{"formula": "cubic CdCo2Ge", "sg": "Fm-3m", "xc": "LDA (VWN)", "electronic DOS in a window of about ±0.2 eV centered on the Fermi energy [states/eV per atom]": 0.905, "average band velocity magnitude at EF [10⁵ m/s]": 2.429, "spin polarisation in the vicinity of the Fermi level [%]": 13.30, "largest local spin magnetic moment μ_spin [Bohr magnetons]": 0.124}
{"formula": "HfTi2NbN4", "sg": "P-6m2", "xc": "GGA-PBEsol", "electronic DOS in a window of about ±0.2 eV centered on the Fermi energy [states/eV per atom]": 0.420, "GH [GPa]": 161.8, "polycrystalline Young's modulus (Hill) [GPa]": 410.6, "elastic tensor component C11 [GPa]": 556.8, "elastic tensor component C12 [GPa]": 167.6, "elastic tensor component C13 [GPa]": 151.7}
{"formula": "cubic SnIn2", "sg": "Fm-3m", "case": "with the lattice vectors of AuIn2", "xc": "GGA-PBEsol", "remark": "doubtful", "electronic DOS in a window of about ±0.2 eV centered on the Fermi energy [states/eV per atom]": 0.195, "average band velocity magnitude at EF [10⁵ m/s]": 9.251}
{"formula": "V", "sg": "Im-3m", "xc": "revPBE", "electronic DOS in a window of about ±0.2 eV centered on the Fermi energy [states/eV per atom]": 1.710, "average band velocity magnitude at EF [10⁵ m/s]": 4.084, "intraband plasma frequency ωp (isotropic average) [eV]": 8.392, "ρ × λ (directional average) [10⁻¹⁶ Ω m²]": 3.378, "measured": "plasma energy 5.16 eV (Drude fit by eye to infrared optical constants)"}